Simulation summary

Crystal; Space group; Theory; Mean atomic volume [A^3/atom]; expt.
Y2MnO4(AsO4); I-4m2; DFT (r2SCAN); 13.1; -
tetragonal hafnium silicon selenide (HfSiSe); #129; DFT (r2SCAN); 19.2; volume = 18.27 Å³/atom (diffraction)